Calculated properties

AlGeLiSe₄ (I4̄) | HSE06 | calculated energy gap 2.8 eV
6H-Ba₃O₉SrTa₂ | DD-r2SCANH with spin-orbit coupling | calculated energy gap 7.0 eV
Ba₃Cl₂Ge (Immm) | r2SCANh | calculated energy gap 0.3 eV
N₆Zn (P2₁/c) | HSE06 | calculated energy gap 4.9 eV
Ga4TiO8 (C2/m) | DD-r2SCANH with spin-orbit coupling | calculated energy gap 5.3 eV
rock-salt CaO (Fm-3m), start: r²SCAN | GW (G0W0 from r2SCAN) | calculated energy gap 6.5 eV [experiment: band gap 7.0 eV]
HgZn3Te4 (Pmn21) | DD-RSH-CAM with spin-orbit coupling | calculated energy gap 1.8 eV
rhombohedral Al₄C₃ | r2SCAN+D4 | calculated energy gap 1.7 eV [experiment: band gap 2.3 eV (single crystal, optical absorption)]